Crystal & Symmetry & System & measured & Theory & Remark & Result \\
\hline
Br2 Cl1 Si1 & C2/m, no. 12 & - & - & GLLB-SC & - & theoretical smallest direct gap 6.863 eV \\
N2 Sc1 Y1 & P4/nmm, no. 129 & - & - & hybrid DFT (HSE06) & - & theoretical smallest direct gap 1.035 eV; hole mass (harmonic mean over directions) 0.357 m_e \\
S1 Zn1 & R3m, no. 160 & lattice fixed to that of ZnSe & unstrained S1 Zn1 (zincblende, F-43m): band gap 3.66 eV (300 K, direct) & vdW-DF3-opt2 & - & theoretical smallest direct gap 1.400 eV \\
monoclinic Sc2O3 & - & uniaxially strained by +1.5% along [001], zero transverse strain & unstrained Sc2O3 (Ia-3): band gap 6.0 eV (approximate) & HISS & - & theoretical smallest direct gap 6.343 eV \\
Ge5 Se5 Sn1 Te1 & P3m1, no. 156 & - & - & TPSS & - & theoretical smallest direct gap 0.515 eV \\
At1 Ba2 Cs1 O6 & R-3, no. 148 & - & - & optB86b-vdW & - & theoretical smallest direct gap 1.740 eV \\
Al1 As2 In5 P4 & P3m1, no. 156 & lattice fixed to that of In5AlP4Sb2 & - & hybrid DFT (HSE06) & - & theoretical smallest direct gap 0.642 eV \\
As5 In6 P1 & P-4m2, no. 115 & - & - & r2SCAN0 & - & theoretical smallest direct gap 1.337 eV \\
O4 Si1 Ti1 & I-4, no. 82 & - & - & DFT-PBEsol & - & theoretical smallest direct gap 4.326 eV \\
Al3 Ga1 Sb4 & P-43m, no. 215 & - & - & hybrid DFT (HSE06) & - & theoretical smallest direct gap 1.323 eV \\
ZrSnPtS6 & P3m1 & +0.75% shear strain between [11-20] and [1-100] & - & r2SCAN+D3(BJ) & - & theoretical smallest direct gap 1.492 eV \\
Cd1 Mg5 O6 & P4/mmm, no. 123 & - & - & DFT (r2SCAN) & - & theoretical smallest direct gap 3.674 eV \\
Ag1 I4 Sc1 & I-4, no. 82 & 3 GPa & - & hybrid DFT (HSE06) & - & theoretical smallest direct gap 3.699 eV \\
2H-BaNiO3 & P63/mmc & +1.5% biaxial strain in the (10-10) plane, other dimensions held & - & TM & - & theoretical smallest direct gap 1.545 eV \\
As1 Ca4 O1 Sb1 & I4mm, no. 107 & -0.8% biaxial strain parallel to (100) & - & GW (G₀W₀@PBE) & - & theoretical smallest direct gap 2.419 eV \\
F2 Nb1 O8 Ta1 Zr2 & P2, no. 3 & +1.5% biaxial strain parallel to (001) & - & DFT (r2SCAN) & - & theoretical smallest direct gap 3.688 eV \\
YScAl2N4 & C2/m & +3% biaxial strain in the (001) plane & - & hybrid DFT (HSE06) & - & theoretical smallest direct gap 2.630 eV \\
B20 RuGe & - & +2.25% biaxial strain parallel to (111) & unstrained RuGe (B20 cubic, P213): band gap 0.15 eV (ceramic, electrical resistivity) & DFT (r2SCAN) & doubtful: the gap is so narrow that the bands may be crossed or inverted & theoretical smallest direct gap 0.216 eV \\
Ba2 Cd1 O6 Se1 & Fm-3m, no. 225 & - & - & GW (G₀W₀@r2SCAN) & - & theoretical smallest direct gap 1.601 eV \\
GaB3Sb2As2 & Cm & +2% uniaxial strain along [010], other dimensions held & - & hybrid DFT (HSE06) & - & theoretical smallest direct gap 0.716 eV \\
Cd1 K2 S4 Sn1 & I-42m, no. 121 & - & - & hybrid DFT (HSE06) & - & theoretical smallest direct gap 3.234 eV \\
Cd1 Cu2 Ge1 Se1 Te3 & Cm, no. 8 & -1.5% biaxial strain parallel to (001) & - & hybrid DFT (HSE06) & - & theoretical smallest direct gap 0.740 eV; energy relative to the unstrained cell 2.547 meV/atom; mean in-plane stress, positive in tension -1.002 GPa \\
tungstenite (WS2) & P6_3/mmc, no. 194 & +2% (0001) biaxial strain, out-of-plane dimension fixed & WS2 (P63/mmc): smallest direct gap 1.97 eV (roughly, as the A exciton's energy, at an unstated temperature, by spectroscopic ellipsometry, on exfoliated multilayer flakes) & DFT (LDA) & - & theoretical smallest direct gap 1.507 eV \\
As1 B4 P2 Sb1 & P-4m2, no. 115 & uniaxial strain ε = -3% along [001] & - & PBE0 & - & theoretical smallest direct gap 2.133 eV \\